| formula | symmetry | case | experiment | functional | result |
|---|---|---|---|---|---|
| MgInCu₃Ag | R3m | - | - | HSE06 | DOS within ~0.2 eV of EF 0.381 states/eV per atom |
| Ba₂CoAuN | P4/mmm | at a pressure of 4.5 GPa | - | r2SCAN+rVV10 | DOS within ~0.2 eV of EF 0.409 states/eV per atom |
| Au₂Te₂Se | C2/m | - | - | r²SCAN | DOS within ~0.2 eV of EF 0.458 states/eV per atom; Hill-averaged shear modulus GH 26.25 GPa; aggregate Young's modulus Y (VRH) 71.24 GPa; Poisson's ratio νH in the Hill approximation 0.357; longitudinal wave velocity of the polycrystalline aggregate 3.406 km/s; transverse sound velocity vt of the polycrystalline aggregate 1.606 km/s |
| AlB2-type NbB₂ | P6/mmm | under biaxial strain of -1.6% in the (101̄0) plane | - | MS2 | DOS within ~0.2 eV of EF 0.328 states/eV per atom; mean carrier speed at the Fermi energy 8.632 10⁵ m/s; energy relative to the unstrained structure 10.17 meV per atom; half-trace of the in-plane stress tensor (compression negative) -11.11 GPa |
| TiOsCoGa | F4̄3m | - | - | vdW-DF3-opt2 | DOS within ~0.2 eV of EF 0.259 states/eV per atom; mean carrier speed at the Fermi energy 2.146 10⁵ m/s; Hill-averaged shear modulus GH 104.5 GPa; aggregate Young's modulus Y (VRH) 271.8 GPa; elastic stiffness coefficient c11 344.5 GPa; elastic stiffness coefficient c12 167.3 GPa |
| Ga₄NAs₃ | Pmm2 | using the Ga₄NP₃ cell parameters | - | HSE06 | DOS within ~0.2 eV of EF 0.014 states/eV per atom |
| CuZn₂Ga | Pmm2 | - | - | optB88-vdW | DOS within ~0.2 eV of EF 0.260 states/eV per atom; mean carrier speed at the Fermi energy 9.970 10⁵ m/s |
| W₂Rh₂CuAl₃ | P4mm | using the W₂Ag₂CuAl₃ cell parameters | - | HSE06 | DOS within ~0.2 eV of EF 0.385 states/eV per atom |
| TiMoS2Te2 | P3m1 | +4.5% shear strain between [11-20] and [0001] | - | SCAN+rVV10 | DOS within ~0.2 eV of EF 0.246 states/eV per atom; energy relative to the unstrained structure 0.721 meV per atom; τ 0.234 GPa |
| GaSb | Fm3̄m | - | - | PBEsol+SOC | DOS within ~0.2 eV of EF 0.506 states/eV per atom; mean carrier speed at the Fermi energy 11.57 10⁵ m/s |
| Ru₂NiAl₃ | P3̄m1 | under biaxial strain of +1.5% in the (0001) plane | - | HSE06 | DOS within ~0.2 eV of EF 0.185 states/eV per atom; energy relative to the unstrained structure 7.650 meV per atom; half-trace of the in-plane stress tensor (compression negative) 6.352 GPa |
| Hf₂TaNbC₄ | P2/m | using the Ti₂TaNbC₄ cell parameters | - | PBEsol | DOS within ~0.2 eV of EF 0.265 states/eV per atom |
| AlB₃N₃P | R3m | - | - | HSE06 | DOS within ~0.2 eV of EF 0.034 states/eV per atom; Hill-averaged shear modulus GH 139.2 GPa; aggregate Young's modulus Y (VRH) 349.3 GPa; elastic stiffness coefficient c11 418.0 GPa; elastic stiffness coefficient c12 129.4 GPa; elastic stiffness coefficient c13 106.5 GPa |
| Sr₂CuZn | Amm2 | using the Sr₂IrZn cell parameters | - | LDA | DOS within ~0.2 eV of EF 0.624 states/eV per atom; mean carrier speed at the Fermi energy 4.398 10⁵ m/s |
| CuNb₂Sb₃ | P4̄m2 | - | - | TM | DOS within ~0.2 eV of EF 0.589 states/eV per atom |
| MoV₂B₆ | P6/mmm | - | - | PBEsol | DOS within ~0.2 eV of EF 0.402 states/eV per atom; Hill-averaged shear modulus GH 220.4 GPa; aggregate Young's modulus Y (VRH) 534.2 GPa; elastic stiffness coefficient c11 661.8 GPa; elastic stiffness coefficient c12 140.9 GPa; elastic stiffness coefficient c13 177.1 GPa |
| PtAu₂Al | I4̄m2 | - | - | LDA | DOS within ~0.2 eV of EF 0.293 states/eV per atom; mean carrier speed at the Fermi energy 8.897 10⁵ m/s |
| Re₂MoS₅Te | P3m1 | - | - | rVV10 | DOS within ~0.2 eV of EF 0.554 states/eV per atom; near-EF spin polarization 16.57 %; largest on-site spin moment 0.364 μ_B |
| Cu₅Al₃ | Cmmm | - | - | LDA | DOS within ~0.2 eV of EF 0.172 states/eV per atom |
| LaPt2As2 | I4/mmm | - | - | LDA | DOS within ~0.2 eV of EF 0.451 states/eV per atom |
| Ti₅Ni₃ | P4/mmm | - | - | r²SCAN | DOS within ~0.2 eV of EF 0.964 states/eV per atom |
| Cu | R3̄m | - | Cu (Fm-3m): plasma energy 8.9 eV, plasma energy 8.8 eV (Drude fit to optical data); Cu (phase not stated): plasma energy 8.8 eV (Drude plasma energy) | r2SCAN+D3(BJ) | DOS within ~0.2 eV of EF 0.284 states/eV per atom; mean carrier speed at the Fermi energy 10.72 10⁵ m/s; free-carrier plasma energy averaged over all directions 8.959 eV; ab-plane unscreened plasma frequency 8.916 eV; c-axis Drude plasma frequency 9.044 eV; mean ρ0 × λ over crystal directions 6.773 10⁻¹⁶ Ω m² |
| MgAuZn₂Se₄ | I4̄2m | under biaxial strain of +2.4% in the (001) plane | - | LDA | DOS within ~0.2 eV of EF 0.667 states/eV per atom |
| CaCuAl | P6̄m2 | - | - | LDA (VWN) | DOS within ~0.2 eV of EF 0.629 states/eV per atom; mean carrier speed at the Fermi energy 6.291 10⁵ m/s |